Computed values

formula, space group, system, functional, remark, result, experiment
CdIr2Ga2, P4/mbm, on the lattice of MgIr2Ga2, WC, -, density of states within about 0.2 eV of the Fermi energy 0.256 states/eV per atom, -
TaNbMn, Imma, -, SevenNet-l3i5 (machine-learned potential), -, G_Hill 46.55 GPa; E_VRH 130.1 GPa; Poisson's ratio (Voigt–Reuss–Hill average) 0.397; longitudinal wave speed cL in a polycrystal 4.912 km s⁻¹; polycrystalline transverse sound velocity 2.027 km s⁻¹; Debye temperature from elastic constants 270.6 K, -
tetragonal URh2Si2, I4/mmm, "ε_biax = +3.6% in the (110) plane, all other strains zero", optB86b-vdW, -, density of states within about 0.4 eV of the Fermi energy 1.494 states/eV per atom; largest local magnetic moment (spin contribution) 1.981 μB, "unstrained URh2Si2 (ThCr2Si2 type, I4/mmm): ordered moment = 1.95 μB (for U)"
Ti2GeSiO8, I-4, -, MACE-MPA-0 (machine-learned potential), -, cell volume per atom 9.4 A^3/atom, -
tetragonal Sr2CuFeO3Se, P4/nmm, -, HSE06 hybrid DFT, -, net magnetization 0.62 μ_B/atom, -
CdHg3Mg4S2Se6, Cm, -1% uniaxial strain along [010], DFT (PBEsol), doubtful: the gap is so narrow that the bands may be inverted, electron band mass 0.06 m_0, -
orthorhombic CN6O, Pnma, external pressure of 4 GPa, r2SCAN+D3(BJ), -, a-axis length 5.130 Å; b-axis lattice constant 5.142 Å; c-axis lattice parameter 13.14 Å; density 2.148 g/cm^3; average nearest-neighbor distance 1.178 Å; min. O–1NN distance 1.216 Å, "CN6O (Pnma): a = 5.431, b = 5.797, c = 13.8 Å (150 K, diffraction, on the paper's own axes)"
trigonal Na2BeSnP2, P3m1, -, N12, without LO-TO splitting, highest phonon wavenumber at q = 0 (without LO–TO splitting) 627 cm-1, -